In the lab, Sb2Se3 (orthorhombic, Pbnm setting, Pnma) shows an ionisation energy of 5.13 eV ((100) face, XPS valence band edge and secondary electron cut-off). According to PBE+D3(BJ), a sheet of rhombohedral Sb2Se3 (space group R-3m) (2 layers) has an ionization potential of 5.17 eV.
Experiment gives GaN (P63mc) an ionisation energy of 7.5 eV (p-type; sum of electron affinity and band gap). At the PW91 level, a (10-10) slab of wurtzite GaN (5.6 Å film) shows an ionization potential of 5.80 eV.
According to r2SCAN, a (11-20) slab of SnPbSTe (space group R3m) (8.6 Å film) has an ionization potential of 4.63 eV.
At the r²SCAN+rVV10 level, the (11-20) surface of Zn2SSe (space group R3m) (5.8 Å film) shows an ionization potential of 6.07 eV.
As measured, BaS (cubic, Fm-3m) has an ionisation energy of 4.9 eV (298 K, photoelectric threshold). According to r2SCAN, a (11-20) slab of BaS (space group P63/mmc) (6.6 Å film) has an ionization potential of 3.99 eV.
At the HSE06@PBE level, a 2D form of InS (space group P63/mmc) (1 layer) shows an ionization potential of 6.92 eV.
At the r2SCAN level, the (010) surface of MgZn3O4 (space group Cm) (8.1 Å film) shows an ionization potential of 6.05 eV.
At the PBE+D3(BJ) level, a (010) slab of AlInB2Sb4 (space group Cm) (6.1 Å film) shows an ionization potential of 3.92 eV.
At the PBE level, the (010) surface of Ge3SSeTe (space group Cm) (4.0 Å film) shows an ionization potential of 5.01 eV.
At the PBE level, a (11-20) slab of Sn4GeSeTe4 (space group R3m) (4.4 Å film) shows an ionization potential of 4.63 eV.
When SiO2 (amorphous) is measured, the ionisation energy is 9.4 eV. According to HSE06@PBE, a (110) slab of stishovite (SiO2) (8.9 Å film) has an ionization potential of 9.10 eV.
According to PBEsol, a (110) film of InP (about 8 Å thick, with As for the outermost P) has an ionization potential of 4.93 eV.
At the HSE06 level, a (010) slab of arsenopyrite (FeAsS) (5.6 Å film) (remark: doubtful) shows an ionization potential of 5.30 eV.
According to PBE, a 2D form of Mo2WS6 has an ionization potential of 5.82 eV.
According to HSEsol, the (100) surface of Ag2HgSiTe4 (space group I-42m) (6.3 Å film) has an ionization potential of 5.68 eV.
At the HSE06@PBE level, a (010) slab of Bi2AgS3Br (space group P21/m) (10.0 Å film) shows an ionization potential of 5.98 eV.
At the PBEsol level, a (10-10) slab of lonsdaleite Ge (13.9 Å film, hydrogen-capped) shows an ionization potential of 4.19 eV.
According to SCAN, the (001) surface of rock-salt PbSe (space group Fm-3m) (18.5 Å film) has an ionization potential of 4.63 eV.
According to PBE, a 2D form of BiCaS2F has an ionization potential of 5.14 eV.
According to SCAN, a (100) slab of In3As2Sb (space group I-4m2) (4.4 Å film) has an ionization potential of 4.95 eV.
According to HSE06@PBE, a (010) slab of GeSi2N4 (space group P21/m) (5.9 Å film) has an ionization potential of 7.02 eV.
According to PBE, a (001)-oriented slab of ScN (about 9 Å thick) has an ionization potential of 3.52 eV.
When the (10-10) surface of ZnO (P63mc) is measured, the ionisation energy is 7.82 eV ((10-10) face). At the RPBE+D3 level, the (10-10) surface of wurtzite ZnO (space group P63mc) (5.6 Å film) shows an ionization potential of 5.61 eV.
According to r2SCAN, a (100) slab of ZnMg4S5 (space group C2/m) (10.6 Å film) has an ionization potential of 5.09 eV.
At the rev-vdW-DF2 level, a sheet of 2H-WTe2 (space group P63/mmc) (3 layers) shows an ionization potential of 4.81 eV.
At the vdW-DF-C09 level, a 2D form of SiV2MoO10 (space group P-4) (1 layer) shows an ionization potential of 8.42 eV.
According to RPBE, a (11-20) slab of α-GeTe (space group R3m) (4.2 Å film) has an ionization potential of 4.50 eV.
At the PBEsol level, a (010) slab of Sb4Se3Te3 (space group C2/m) (4.1 Å film) shows an ionization potential of 4.86 eV.
According to r2SCAN, the (10-11) surface of Rb2CO3 (space group P63/mcm) (6.1 Å film) has an ionization potential of 3.37 eV.
According to r2SCAN, a (010) film of InI (about 12 Å thick, with Tl for the outermost In) has an ionization potential of 4.16 eV.
According to HSE06, the (110) surface of YPtSb (space group F-43m) (4.6 Å film) has an ionization potential of 3.59 eV.
At the PBE0@PBE level, a 2D form of GeBiSbTe4 (remark: doubtful: the step to a band edge, which was taken from another method's bands, may not hold here) shows an ionization potential of 5.57 eV.